Benchmark for tongbaite (Cr3C2)

### Volume
| source | value | notes |
|---|---|---|
| LDA | 8.31 Å³/atom | calculated |
| HSE06+D3 | 8.87 Å³/atom | calculated |
| PBEsol | 8.5 Å³/atom | calculated |
| HSE06 | 8.401 Å³/atom | calculated |
| r2SCAN | 8.91 Å³/atom | calculated |
| OFR2 | 8.63 Å³/atom | calculated |
| r2SCAN-L | 8.74 Å³/atom | calculated |
| PBE | 8.75 Å³/atom | calculated |
| revTPSS | 8.57 Å³/atom | calculated |
| PBE0 | 9.18 Å³/atom | calculated |
| revPBE | 8.86 Å³/atom | calculated |
| r2SCAN+D4 | 8.83 Å³/atom | calculated |
| MS2 | 8.82 Å³/atom | calculated |
| PET-OMATPES (a learned potential that was trained on r2SCAN), at its own relaxed structure and not DFT's | 8.64 Å³/atom | calculated |
| expt. | 8.98 Å³/atom | diffraction |

### Density
| source | value | notes |
|---|---|---|
| PBEsol | 7.04 g/cm³ | calculated |
| r2SCAN | 6.71 g/cm³ | calculated |
| PBE | 6.827 g/cm³ | calculated |
| expt. | 6.7 g/cm³ | orthorhombic, X-ray density |
| expt. | 6.68 g/cm³ | orthorhombic, X-ray density |

### Lattice thermal conductivity at 300 K
| source | value | notes |
|---|---|---|
| r2SCAN | 16 W/(m K) | calculated |
| expt. | 19.2 W/(m K) | thermal conductivity, 293 K, zero porosity |
| expt. | 0.188 W/(cm K), or 18.8 W/(m K) | thermal conductivity |
| expt. | 0.191 W/(cm K), or 19.1 W/(m K) | thermal conductivity, orthorhombic |

### Young's modulus
| source | value | notes |
|---|---|---|
| r2SCAN | 401 GPa | calculated |
| BEEF-vdW | 433 GPa | calculated |
| optB86b-vdW | 447 GPa | calculated |
| BLYP | 365 GPa | calculated |
| revPBE+D3 | 484 GPa | calculated |
| RPBE | 417 GPa | calculated |
| vdW-DF-cx | 462 GPa | calculated |
| PBEsol | 474 GPa | calculated |
| AM05 | 482 GPa | calculated |
| rVV10 | 414 GPa | calculated |
| vdW-DF2 | 349 GPa | calculated |
| revTPSS | 483 GPa | calculated |
| PBE | 434 GPa | calculated |
| LDA | 494 GPa | calculated |
| expt. | 380 GPa | orthorhombic |
| expt. | 386 GPa | ceramic, 298 K, self-bonded sintered compact |